{"compound": "Sc7GeS5", "space_group": "Cmcm", "method": "r²SCAN", "average volume per atom [Å³/atom]": 19}
{"compound": "rhombohedral SrIn2SnO6", "space_group": "R-3, no. 148", "method": "r²SCAN", "average volume per atom [Å³/atom]": 16}
{"compound": "rhombohedral Sr2CaCu9", "space_group": "R-3m, no. 166", "method": "r²SCAN", "average volume per atom [Å³/atom]": 17}
{"compound": "orthorhombic Ca2AgZn5", "space_group": "Cmcm, no. 63", "method": "r²SCAN", "average volume per atom [Å³/atom]": 20}
{"compound": "K2(H6TeO6)(SeO4)", "space_group": "C2/c", "method": "r²SCAN", "average volume per atom [Å³/atom]": 12, "experimental value": "volume 12.38 Å³/atom (293 K, diffraction)"}
{"compound": "orthorhombic RbNa2Sn2Br7", "space_group": "Imm2, no. 44", "method": "r²SCAN+rVV10", "average volume per atom [Å³/atom]": 33}
{"compound": "rhombohedral Co4ZnGa3", "space_group": "R-3m, no. 166", "method": "r²SCAN", "average volume per atom [Å³/atom]": 12}
{"compound": "HT-YbPdSb", "method": "r²SCAN", "average volume per atom [Å³/atom]": 22, "experimental value": "volume 21.76 Å³/atom (diffraction)"}
{"compound": "ZrFeAl5", "space_group": "P4/mmm", "method": "r²SCAN", "average volume per atom [Å³/atom]": 16}
{"compound": "tetragonal Sr2RhN2", "space_group": "I4/mmm, no. 139", "method": "r²SCAN", "average volume per atom [Å³/atom]": 19}
{"compound": "orthorhombic Ba3Zn2Ge3", "space_group": "Cmcm, no. 63", "method": "r²SCAN", "average volume per atom [Å³/atom]": 27}
{"compound": "hexagonal Na6CoSe4", "space_group": "P6_3mc, no. 186", "method": "r²SCAN", "average volume per atom [Å³/atom]": 24}